orthorhombic perovskite ScAlO₃ by fully quasi-harmonic phonons in HSE06 (with r2SCAN's k-mesh correction) => average linear thermal expansion coefficient at 300 K (HSE06, full QHA) 7.5 ppm/K; vs measured: linear thermal expansion coefficient 9 10⁻⁶/K (283 to 1373 K, high-temperature X-ray powder diffraction)